Calculated properties

## MgSeO4 (magnesium selenate) in I-4, -0.75% equibiaxial strain in (001)
DFT (r2SCAN) results
strain-induced change in total energy: 0.098 meV/atom
mean biaxial stress (tension positive): -0.112 GPa

## zinc-blende BeS in F-43m
r2SCAN+D3(BJ) results
calculated minimum direct band gap: 6.249 eV

## BaPbI in R-3m
rVV10 results
wavenumber of the lowest-lying optical phonon at the Brillouin zone centre (negative if imaginary): 38.02 cm-1

## Gd3CsNa2S6 in C2/m
DFT (r2SCAN) results
B0: 44 GPa

## Mg2ZrN2 in P-3m1, [0001] axis strained uniaxially by -3%
rSCAN results
volume per atom: 13.3 Å³/atom

## ordered Sc0.5Ga0.25Al0.25N in P4/mmm, +2.4% biaxial strain parallel to (001), zero out-of-plane strain
hybrid DFT (HSE06) results
calculated band gap: 1.35 eV

## Zr2TiSn in P4/mmm
SevenNet-l3i5 (machine-learned potential) results
elastic stiffness c44: 38.08 GPa
Hill-averaged Poisson ratio: 0.389

## two-layer pseudowollastonite (CaSiO3) in C2/c, +1% biaxial strain in the (001) plane
evGW0@r2SCAN results
calculated band gap: 7.58 eV

## Zr4AuInN2 in P-6m2
DFT-PBEsol results
elastic stiffness c33: 271.7 GPa
elastic stiffness c44: 64.85 GPa
Hill-averaged Poisson ratio: 0.302
polycrystalline longitudinal elastic wave velocity vl: 5.356 km s⁻¹
transverse elastic wave velocity in the polycrystal: 2.851 km s⁻¹
θD^el: 371.9 K

## Rh2CoAl3 in P4/mmm
hybrid DFT (HSE06) results
volume per atom: 12.7 Å³/atom

## ordered Ga0.75Al0.25P in Cm
GFN1-xTB (tight binding) results
volume per atom: 23.3 Å³/atom

## hexagonal Ni3Sn, -1.6% equibiaxial strain in (10-10)
DFT-PBEsol results
calculated band gap: 0.00 eV
expt.: unstrained Ni3Sn (P63/mmc): band gap 0 eV (a metal, no gap)

## CTiV in P3m1, superlattice with 3/3 periodicity
hybrid DFT (HSE06) results
density of states within about 0.4 eV of the Fermi energy: 0.522 states/eV per atom

## NaTlFe2Te4 in C2
optB86b-vdW+U results
largest single-site spin moment (m_max): 3.412 μ_B

## LiZrPtGa in F-43m, +3% biaxial strain in the (001) plane
DFT-PBEsol results
remark: without LO-TO splitting
ω_max(Γ): 381 cm-1

## MoPd3 in I4/mmm
hybrid DFT (HSE06) results
wavenumber of the lowest-lying optical phonon at the Brillouin zone centre (negative if imaginary): 137.0 cm-1

## CaAl2C2 in P-3m1
DFT-PBEsol results
remark: without LO-TO splitting
ω_max(Γ): 593 cm-1

## sphalerite zinc monoselenide, [110] axis strained uniaxially by -0.5%
hybrid DFT (HSE06) results
calculated minimum direct band gap: 2.424 eV
expt.: unstrained ZnSe (F-43m): band gap 2.67 eV (300 K, direct)

## HfGe2 (hafnium digermanide) in Cmcm, -3% equibiaxial strain in (010)
DFT-PBEsol results
volume per atom: 16.8 Å³/atom
expt.: unstrained HfGe2 (Cmcm): volume 18.03 Å³/atom (diffraction)

## CdCN2 in R-3m
DFT (r2SCAN) results
remark: doubtful: two programs disagree under PBEsol
phonon thermal conductivity perpendicular to the c-axis at 300 K: 6.425 W/mK

## GaAl2N3 in I-4m2, [001] axis strained uniaxially by -4.5%
DFT-PBEsol results
strain-induced change in total energy: 10.45 meV/atom
axial stress under uniaxial loading (tensile positive): -6.327 GPa

## CsKLuInCl6 in R3, in the CsKScInCl6 lattice
hybrid DFT (HSE06) results
calculated minimum direct band gap: 4.231 eV

## TaRuAs in F-43m
MGGAC results
directional harmonic mean hole mass ⟨1/mh*⟩⁻¹: 0.641 m₀

## SnTaSbO6 in C2
DFT (r2SCAN) results
directional harmonic mean hole mass ⟨1/mh*⟩⁻¹: 1.292 m₀
highest Gamma-point phonon wavenumber of the calculated cell: 883.9 cm-1
ΔH_mix relative to SnSb2O6 (C2/c) and SnTa2O6 (C2/c): -14.19 meV/atom

## ordered In0.8Al0.2N in Imm2
B1WC results
calculated minimum direct band gap: 0.999 eV

## SrCaAuP in F-43m
hybrid DFT (HSE06) results
calculated band gap: 0.80 eV

## CdI2-type palladium ditelluride
SevenNet-l3i5 (machine-learned potential) results
remark: without LO-TO splitting
ω_max(Γ): 157 cm-1

## Ca2AuP in Fm-3m
hybrid DFT (HSE06) results
calculated minimum direct band gap: 0.642 eV

## Ca2SnSe2S in Imm2, +0.75% equibiaxial strain in (001)
TPSSh results
calculated minimum direct band gap: 1.879 eV

## Ga9NAs8 in P31m
PET-MAD-S 1.6+D3(BJ) (machine-learned potential) results
volume per atom: 20.9 Å³/atom

## IrAl3 in Pm-3n
DFT (r2SCAN) results
density of states within about 0.2 eV of the Fermi energy: 0.164 states/eV per atom

## NaGaAs in C2/m, -3% equibiaxial strain in (001)
B3LYP results
calculated band gap: 1.30 eV